Simulation summary

Crystal & Symmetry & System & observed & Functional & Remark & Result \\
\hline
NbO4Sc & P-4m2, tetragonal & - & - & GGA-PBEsol & doubtful & electron effective mass 0.60 m_0 \\
ordered YTa0.5Nb0.5O4 & P2, monoclinic & - & - & LDA & - & average volume per atom 11.7 Å³/atom \\
SnSiC2 & R3m & - & - & BLYP & - & static relative permittivity 12.3 \\
B2Fe2NiPt & Fmm2, orthorhombic & - & - & revPBE & doubtful: it includes the strain energy of another functional's geometry & E_form -0.17 eV atom⁻¹ \\
VWZr & Imma, orthorhombic & -1% biaxial strain in the (001) plane & - & GGA-PBEsol & - & average volume per atom 16.9 Å³/atom \\
Al2Fe3Lu & P-62m, hexagonal & - & - & GGA-PBE & - & E_form -0.28 eV atom⁻¹ \\
HgTe & P63/mmc, hexagonal & - & HgTe (F-43m): volume = 34.01 Å³/atom (diffraction) & GGA-PBE & - & average volume per atom 37.8 Å³/atom \\
willemite-II N4Si3 & - & - & N4Si3 (amorphous): electronic permittivity = 3.8 & LDA & - & relative permittivity εr (electronic contribution, averaged over directions) 4.702 \\